First-principles data

## marcasite-type ruthenium diantimonide (Pnnm, #58), ε$_{biax}$ = -2.4% in the (001) plane
SCAN results
volume: 20.4 Å3/atom
observed: unstrained RuSb2 (Pnnm): volume = 21.05 Å³/atom (diffraction)

## Pt$_3$LaB (Pm$\bar{3}$m, #221), P = 4 GPa
PET-OMat-S (machine-learned potential) results
volume: 16.9 Å3/atom

## ordered In$_{0.5}$Ga$_{0.5}$S (P$\bar{6}$m2, #187), ε$_{biax}$ = +0.75% in the (0001) plane
PBE+D3(BJ) results
volume: 24.1 Å3/atom

## TiSiO4 (P21/c)
PBEsol results
computed E$_{gap}$: 1.45 eV

## Ta2W2Mo (Fmm2)
MACE-MPA-0 (machine-learned potential) results
volume: 16.8 Å3/atom

## SnHfSrBaO$_6$ (P4$_2$/mmc, #131)
PBEsol results
effective mass of electrons: 0.34 m₀

## Al$_2$Ga$_3$InN$_6$ (P3m1, #156)
PBE results
E$_{form}$: -0.60 eV atom⁻¹

## BP (P63/mmc)
GFN1-xTB (tight binding) results
elastic tensor component C$_{44}$: 2.50 GPa
VRH Poisson's ratio: 0.282
observed: BP (F-43m): Poisson's ratio = 0.15 (polycrystal, derived from nanoindentation modulus and X-ray bulk modulus)

## HfGeSiN4 (Pm)
PBEsol results
volume: 12.7 Å3/atom

## AlGa$_2$P$_2$As (P3m1, #156), -2% uniaxial deformation along [1$\bar{1}$00]
MACE-MPA-0 (machine-learned potential) results
volume: 21.5 Å3/atom

## Na$_6$Cl$_5$Br (Cmmm, #65)
PBE results
remark: doubtful
hole eff. mass (directional harmonic avg.): 1.362 m₀

## Hf2N2Te (P-3m1)
SevenNet-0 (machine-learned potential) results
volume: 16.4 Å3/atom

## MoReTe$_4$, atomically thin sheet
PBE results
remark: without LO-TO splitting
maximum zone-center phonon frequency (no LO-TO splitting): 256 cm⁻¹

## V$_2$LiO$_4$ (P2$_1$/m, #11)
r2SCAN results
remark: doubtful: so small a gap may close between the k-points
computed E$_{gap}$: 0.09 eV

## ordered In$_{0.5}$Al$_{0.5}$P$_{0.5}$As$_{0.5}$ (Pmm2, #25)
PET-MAD-S 1.6 (machine-learned potential) results
volume: 24.2 Å3/atom

## 2H delafossite copper indium oxide
MACE-MPA-0 (machine-learned potential) results
elastic tensor component C$_{44}$: 16.29 GPa
VRH Poisson's ratio: 0.366
isotropic aggregate V$_P$: 5.002 km/s
transverse elastic wave velocity in the polycrystal: 2.299 km/s
Debye temperature derived from elastic moduli: 317.0 K

## HfSnO$_4$ (P$\bar{4}$2$_1$m, #113), -1.5% uniaxial deformation along [110]
r2SCAN results
average strain perpendicular to the loading direction: 0.239 %

## ordered HfS$_{1.5}$Te$_{0.5}$ (P3m1, #156)
optB88-vdW results
volume: 24.7 Å3/atom

## ordered InGa$_{0.5}$Al$_{0.5}$O$_3$ (P$\bar{6}$m2, #187)
TPSS results
volume: 11.4 Å3/atom

## fluorite-type cobalt disilicide, uniaxial [111] strain of +3%, laterally clamped
PET-OMat-S (machine-learned potential) results
remark: without LO-TO splitting
maximum zone-center phonon frequency (no LO-TO splitting): 320 cm⁻¹

## ordered Sn$_{0.125}$Si$_{0.375}$Ge$_{0.5}$ (Amm2, #38), ε$_{biax}$ = -3% in the (010) plane
LDA results
computed E$_{gap}$: 0.00 eV

## Co$_9$LaSi$_4$ (I4/mcm, #140)
PBE results
magnetic moment: 0.36 Bohr magnetons per atom

## trigonal Te (P3121), -2% uniaxial strain along [1-100]
r2SCAN+D4 results
strain-induced change in total energy: 0.762 meV atom⁻¹
stress along the uniaxial loading direction (positive for tension): -0.352 GPa

## Pt$_3$CoGe$_2$Si$_2$ (P4mm, #99)
r2SCAN results
remark: doubtful: it includes the strain energy of another functional's geometry
E$_{form}$: -0.33 eV atom⁻¹